Computed values

Crystal & Symmetry & Case & experiment & Method & Remark & Result \\
\hline
cubic MnRh2O4 (manganese rhodium oxide) & No. 227 & [001]–[110] shear strain: +4.5% & - & DFT (PBE) & - & net spin moment 0.0 μB per atom \\
tetragonal W-Co-Ni compound W2CoNi & No. 123 & - & - & revPBE & not the ground state & DOS within ~0.2 eV of EF 1.160 states/eV per atom; spin polarisation near the Fermi level 1.10 %; largest atomic spin magnetic moment 0.595 μB \\
rock-salt hafnium(IV) carbide & - & - & shear modulus = 193 GPa (polycrystal, 298 K, C/Hf 0.967, adjusted to zero porosity), Young's modulus = 400 GPa (293 K), C11 = 500 GPa, C12 = 114 GPa (B1 NaCl, 298 K), C44 = 180 GPa & optB88-vdW & - & DOS within ~0.2 eV of EF 0.140 states/eV per atom; shear modulus (VRH average) 186.0 GPa; isotropic Young's modulus in the Voigt–Reuss–Hill (VRH) scheme 444.8 GPa; c11 521.1 GPa; c12 104.7 GPa; c44 172.6 GPa \\
B27 iron monoboride & - & - & volume = 8.23 Å³/atom (300 K, diffraction) & PET-OMat-S (machine-learned potential) & - & V/N 8 Å^3/atom \\
h-scandium(III) nitride & - & - & ScN (rock-salt, Fm-3m): smallest direct gap = 2.1 eV & B3LYP & - & computed minimum direct band gap 2.678 eV \\
tetragonal Na2MgZnAs2 (sodium magnesium zinc arsenide) & No. 115 & biaxially strained by -2% in the (001) plane & - & DFT-LDA & - & V/N 20 Å^3/atom \\
TiTa2W3 & P2/m & -1.2% biaxial strain in the (100) plane & - & EAM (force field) & - & energy difference ΔE with respect to the unstrained lattice 6.342 meV atom⁻¹; mean in-plane normal stress in the tension-positive convention -5.101 GPa \\
tetragonal CuCa2SbO4 & No. 123 & - & - & DFT (PBE) & - & length of lattice vector a 4.169 Å; unit-cell edge length c 6.440 Å; theoretical density 4.888 g cm⁻³; average nearest-neighbour interatomic distance 2.198 Å; min. Sb–1NN distance 2.085 Å; longest center-to-vertex distance in the Sb coordination polyhedron 2.085 Å \\
cubic V4Ni4GaSi3 (vanadium nickel gallium silicide) & No. 215 & - & - & MACE-MPA-0 (machine-learned potential) & - & longitudinal sound speed in the polycrystalline material 6.222 km/s; transverse elastic wave velocity in the polycrystal 3.139 km/s; θD from elastic constants 437.0 K \\
α-iron(II) sulphate & No. 63 & uniaxial strain ε = -1.2% along [100] & - & PBE+U & - & net spin moment 0.7 μB per atom \\
rhombohedral ScAl2GaO6 (scandium aluminum gallium oxide) & No. 146 & [1-100]–[0001] shear strain: +1.12% & - & DFT (PBEsol) & - & energy difference ΔE with respect to the unstrained lattice 0.367 meV atom⁻¹; shear stress 1.072 GPa \\
GeP & - & sheet & - & PBEsol+D3(BJ) & - & E_vac − E_CBM 4.1 eV \\
trigonal Mg2CdZnTe4 (magnesium cadmium zinc telluride) & No. 156 & - & - & BLYP+D3(BJ) & without LO-TO splitting & highest optical phonon frequency at Γ 292 1/cm \\
CdGa2GeN4 & I-4 & +0.75% biaxial strain in the (001) plane & - & DFT (PBEsol) & - & V/N 12 Å^3/atom \\
copper difluoride & - & freestanding sheet & - & DFT (PBE) & - & ionization energy 7.6 eV \\
C14 Laves phase Cr2Zr & - & - & - & DFT (PBEsol) & - & DOS within ~0.4 eV of EF 0.924 states/eV per atom \\